Calculated properties

PBEsol gives TiTa₂C₃ [P3̄m1, trigonal] a density of electronic states g(E) within roughly 0.2 eV on either side of the Fermi level of 0.310 states/eV per atom.
SCAN predicts that TaAs [P6₃/mmc, hexagonal] has a density of electronic states g(E) within roughly 0.2 eV on either side of the Fermi level of 0.275 states/eV per atom.
PBE gives Al₃CuHf₂ [Cm, monoclinic] a density of electronic states g(E) within roughly 0.2 eV on either side of the Fermi level of 0.357 states/eV per atom.
PBE+D3(BJ) gives Sr2SnPbO6 [P4/mmm] (at 6 GPa) (remark: doubtful) a density of electronic states g(E) within roughly 0.2 eV on either side of the Fermi level of 0.013 states/eV per atom.
PW91 gives AlNi [R3̄m, rhombohedral] (with the lattice vectors of NiPt) a density of electronic states g(E) within roughly 0.2 eV on either side of the Fermi level of 0.758 states/eV per atom and an average electron speed at the Fermi level of 3.945 10⁵ m/s.
PBEsol gives ErP₂ [P6/mmm, hexagonal] a density of electronic states g(E) within roughly 0.2 eV on either side of the Fermi level of 2.530 states/eV per atom, an average electron speed at the Fermi level of 1.510 10⁵ m/s, a spin polarisation of the electronic states near the Fermi level of -82.94 % and a largest local magnetic moment (spin contribution) of 2.417 Bohr magnetons.
MS2 gives delta-SnAu (+1% uniaxial deformation along [11̄00]) a density of electronic states g(E) within roughly 0.2 eV on either side of the Fermi level of 0.328 states/eV per atom and an average electron speed at the Fermi level of 11.32 10⁵ m/s.
PBE gives K₂NCl [P6̄m2, hexagonal] a density of electronic states g(E) within roughly 0.2 eV on either side of the Fermi level of 0.747 states/eV per atom.
PBEsol gives BiPb [C2/m, monoclinic] (+1% uniaxial deformation along [100]) a density of electronic states g(E) within roughly 0.2 eV on either side of the Fermi level of 0.536 states/eV per atom.
PBEsol gives GaIn₃Te₃Se [Immm, orthorhombic] (+2.4% uniaxial deformation along [100]) a density of electronic states g(E) within roughly 0.2 eV on either side of the Fermi level of 0.404 states/eV per atom and a σ (uniaxial, tension positive) of 1.915 GPa.
LDA gives MoWO₄ [Cmmm, orthorhombic] a density of electronic states g(E) within roughly 0.2 eV on either side of the Fermi level of 0.282 states/eV per atom.
rSCAN gives Ti₃HfSi₃Ge [Pm, monoclinic] (+3.6% equibiaxial strain in (010), other strain components zero) a density of electronic states g(E) within roughly 0.2 eV on either side of the Fermi level of 0.319 states/eV per atom, a ΔE vs. the undeformed cell of 39.73 meV atom⁻¹ and a mean in-plane stress (negative in compression) of 10.54 GPa.
r2SCAN gives PbMgF₆ [P4/mmm, tetragonal] (P = 1.5 GPa) a density of electronic states g(E) within roughly 0.2 eV on either side of the Fermi level of 0.294 states/eV per atom.
r2SCAN gives AlCu [P3m1] a density of electronic states g(E) within roughly 0.2 eV on either side of the Fermi level of 0.298 states/eV per atom.
PBE gives Ir₂Co [P3̄m1, trigonal] (+3% equibiaxial strain in (0001), other strain components zero) a density of electronic states g(E) within roughly 0.2 eV on either side of the Fermi level of 1.238 states/eV per atom, an average electron speed at the Fermi level of 4.039 10⁵ m/s, a spin polarisation of the electronic states near the Fermi level of -21.06 %, a largest local magnetic moment (spin contribution) of 1.632 Bohr magnetons, a ΔE vs. the undeformed cell of 51.25 meV atom⁻¹ and a mean in-plane stress (negative in compression) of 18.83 GPa.
Experimentally, Ti (P63/mmc) has a shear modulus of 42 GPa (293 K) and a Young's modulus of 110 GPa (annealed). PBEsol predicts that Ti [Fm-3m] has a density of electronic states g(E) within roughly 0.2 eV on either side of the Fermi level of 1.644 states/eV per atom, an average electron speed at the Fermi level of 3.569 10⁵ m/s, a GH of 37.56 GPa, a Young's modulus (Voigt–Reuss–Hill average) of 101.6 GPa, an elastic constant C11 of 139.5 GPa and an elastic constant C12 of 101.8 GPa.
PBEsol predicts that SnRu₂PbO₆ [P4/mmm, tetragonal] (P = 8 GPa) has a density of electronic states g(E) within roughly 0.2 eV on either side of the Fermi level of 0.943 states/eV per atom.
TPSS predicts that MoVN₂ [P6̄m2, hexagonal] has a density of electronic states g(E) within roughly 0.2 eV on either side of the Fermi level of 0.412 states/eV per atom and an average electron speed at the Fermi level of 3.685 10⁵ m/s.
PBEsol gives NiPdCoSi₆ [Imm2, orthorhombic] (-0.8% uniaxial deformation along [010]) a density of electronic states g(E) within roughly 0.2 eV on either side of the Fermi level of 0.168 states/eV per atom, a ΔE vs. the undeformed cell of 0.310 meV atom⁻¹ and a σ (uniaxial, tension positive) of -0.771 GPa.
PW91 gives InPdSi [I4mm, tetragonal] (with the lattice vectors of AuInSi) a density of electronic states g(E) within roughly 0.2 eV on either side of the Fermi level of 0.432 states/eV per atom and an average electron speed at the Fermi level of 8.501 10⁵ m/s.
PBEsol gives Au₂LiNa [P4/mmm, tetragonal] (P = 2 GPa) a density of electronic states g(E) within roughly 0.2 eV on either side of the Fermi level of 0.271 states/eV per atom.
PBE+D3(BJ) gives SnP [P3̄m1, trigonal] a density of electronic states g(E) within roughly 0.2 eV on either side of the Fermi level of 0.171 states/eV per atom, an average electron speed at the Fermi level of 4.951 10⁵ m/s and an energy per atom referenced to the I4mm structure of 43.30 meV atom⁻¹.
PBE+D3(BJ) gives WNbS₄ [P6̄m2, hexagonal] (uniaxial strain ∥ [112̄0]: +2%, transverse dimensions constant) a density of electronic states g(E) within roughly 0.2 eV on either side of the Fermi level of 0.434 states/eV per atom, a ΔE vs. the undeformed cell of 4.656 meV atom⁻¹ and a σ (uniaxial, tension positive) of 4.078 GPa.
PBE gives hexagonal close-packed Os (ε_biax = +1% in the (112̄0) plane) a density of electronic states g(E) within roughly 0.2 eV on either side of the Fermi level of 0.629 states/eV per atom, an average electron speed at the Fermi level of 7.603 10⁵ m/s, a ΔE vs. the undeformed cell of 7.515 meV atom⁻¹ and a mean in-plane stress (negative in compression) of 8.349 GPa.
Experimentally, FeNi3 (Pm-3m) has an ordered moment of 2.97 μB (for Fe, neutron diffraction). PBEsol gives FeNi₃ [C2/m, monoclinic] a density of electronic states g(E) within roughly 0.2 eV on either side of the Fermi level of 1.186 states/eV per atom, an average electron speed at the Fermi level of 2.526 10⁵ m/s, a spin polarisation of the electronic states near the Fermi level of -71.84 % and a largest local magnetic moment (spin contribution) of 2.614 Bohr magnetons.
r2SCAN predicts that Sn₂Cu₃Pd₃ [R3̄m, rhombohedral] (P = 16 GPa) has a density of electronic states g(E) within roughly 0.2 eV on either side of the Fermi level of 0.256 states/eV per atom.
PW91 gives an ultrathin sheet of Ru₃Se₄ (with the lattice vectors of Mo₃Se₄) a density of electronic states g(E) within roughly 0.2 eV on either side of the Fermi level of 0.780 states/eV per atom.
TPSS predicts that Al₂AsSb [P4/mmm, tetragonal] (P = 2 GPa) has a density of electronic states g(E) within roughly 0.2 eV on either side of the Fermi level of 0.505 states/eV per atom.
r2SCAN predicts that Sn₈CuAu [C222, orthorhombic] (remark: doubtful) has a density of electronic states g(E) within roughly 0.2 eV on either side of the Fermi level of 0.415 states/eV per atom.
r2SCAN predicts that Sn₂InCu₃Ag₂ [Pm, monoclinic] has a density of electronic states g(E) within roughly 0.2 eV on either side of the Fermi level of 0.325 states/eV per atom.
PBE+SOC predicts that RhAl [Pm-3m] (on the lattice of NiAl) has a density of electronic states g(E) within roughly 0.2 eV on either side of the Fermi level of 0.218 states/eV per atom and an average electron speed at the Fermi level of 6.395 10⁵ m/s.
PBE predicts that GaBiN₂ [P4/mmm, tetragonal] has a density of electronic states g(E) within roughly 0.2 eV on either side of the Fermi level of 0.262 states/eV per atom and an average electron speed at the Fermi level of 7.723 10⁵ m/s.